Calculated properties

At the DFT (LDA) level, Mo1 N3 Zr2 (space group P3̄m1) shows a near-Fermi-level density of states (DOS, window half-width ≈ 0.2 eV) of 0.494 states/eV per atom.
At the GFN1-xTB (tight binding) level, C6 Si5 Zr1 (space group R3) shows a volume of 12.0 Å³ per atom.
At the MACE-MPA-0 (machine-learned potential) level, Ba2MnCdO4 (space group P4/mmm) (-2.4% biaxial strain in the (001) plane) shows a volume of 18.2 Å³ per atom.
At the DFT (PBEsol) level, B2 Co1 Ru1 (space group I4̄m2) shows a computed energy band gap of 0.00 eV.
At the SevenNet-0 (machine-learned potential) level, Mg3 O2 Se1 (space group P3̄m1) (with the lattice vectors of Mg₃O₂S) shows a single-crystal elastic constant C44 of 83.01 GPa, a Poisson's ratio (Hill) of 0.299, a polycrystalline longitudinal sound velocity of 7.564 km/s, a S-wave velocity of the polycrystalline material of 4.052 km/s and a Debye temperature from elastic wave velocities of 585.2 K.
According to DFT (LDA), Ti4PdPt3Sn4 (space group P-43m) (on the lattice of Ti4PdPt3Ge4) has a computed energy band gap of 0.89 eV.
At the EAM (force field) level, TaW6Mo (space group P2/m) shows a volume of 16.1 Å³ per atom.
According to DFT (PBEsol), Ca2AgSn (space group Amm2) has a heat of formation of -0.49 eV atom⁻¹.
According to DFT (LDA), B2 CdAg (with the lattice vectors of MgAg) has a near-Fermi-level density of states (DOS, window half-width ≈ 0.2 eV) of 0.238 states/eV per atom, an average electron speed at the Fermi level of 14.89 10⁵ m/s, a G_H of 25.13 GPa, a Hill-averaged Young's modulus of 70.92 GPa, a single-crystal elastic constant C11 of 135.9 GPa and a single-crystal elastic constant C12 of 131.0 GPa.
At the revPBE level, Si2GeO6 (space group C222) shows a computed smallest direct gap of 4.310 eV.
According to DFT (PBE), Ag5 Cu1 Sn2 (space group Pmm2) (biaxially strained by -2% in the (100) plane) has a volume of 18.6 Å³ per atom.
According to DFT (PBEsol), CoCuSi2As2 (space group R3m) has a heat of formation of -0.04 eV atom⁻¹.
At the SevenNet-0 (machine-learned potential) level, ordered Na₀.₅Li₀.₅Ta₀.₅Nb₀.₅O₃ (space group R3) shows a bulk modulus of 97 GPa.
As measured, Fe (Fm-3m) has a bulk modulus of 127 GPa (fcc, zero-pressure value from linear pressure fit, synchrotron X-ray diffraction). At the DFT (PBE) level, fcc Fe (space group Fm-3m) (remark: not the ground state) shows a bulk modulus of 212 GPa.
According to DFT (PBE), Se5 Te1 (space group C2) has a computed smallest direct gap of 0.917 eV.
According to mBJ, Ba2 La1 Nb1 O6 (space group C2/m) (biaxially strained by -2.4% in the (010) plane) has a computed energy band gap of 4.07 eV.
At the DFT (PBEsol) level, S1 Sn3 Te2 (space group I4/mmm) (with the lattice vectors of Pb₃STe₂) shows an average nearest-neighbour interatomic distance of 3.019 Å and an average of the 6 shortest interatomic distances from the Sn site of 3.146 Å.
At the PBEsol+U level, HfSn3O8 (space group C222) (on the lattice of HfTi3O8) shows a directionally averaged hole effective mass (harmonic mean) of 2.138 mₑ.
According to PBE+U, Al1 Gd3 S4 Se2 (space group Cmc2₁) has a largest local magnetic moment (spin contribution) of 6.860 μB.
In the lab, BiI (C2/m) shows an electron mass of 0.15 m_e (2.6e+18 carriers per cm³, in the basal plane, Shubnikov-de Haas cyclotron mass). According to DFT (LDA), β-bismuth monoiodide (space group C2/m) (uniaxial strain ε = +1% along [100]) has an electron effective mass m* of 0.17 mₑ.
At the DFT (PBE) level, Li3PS2Se2 (space group P-421m) (Cmm2 order with 29% unlike pairs) (remark: doubtful: the cells may differ in a second way, such as a distortion that only some of them made, so their differences needn't come from the stated change) shows a density of 2.632 g/cc, an average nearest-neighbour interatomic distance of 2.291 Å, an a-axis lattice constant of 6.166 Å and a cell length c of 9.088 Å.
According to DFT (PBE), Co1 Ni1 Si4 (space group R3̄m) (biaxially strained by -1.6% in the (112̄0) plane) has a near-Fermi-level density of states (DOS, window half-width ≈ 0.4 eV) of 0.212 states/eV per atom, a strain energy of 6.906 meV per atom and an average in-plane normal stress (+ tensile, − compressive) of -5.430 GPa.
According to DFT (PBEsol), ordered LiTa₀.₅Nb₀.₅O₃ (space group R3) (biaxially strained by +2% in the (0001) plane) (remark: doubtful) has a directionally averaged hole effective mass (harmonic mean) of 2.010 mₑ.
At the DFT (r2SCAN) level, ordered W₀.₅Mo₀.₅O₃ (space group P4mm) shows a frequency of the lowest Γ-point optical mode (negative values denote imaginary frequencies) of -225.1 cm-1.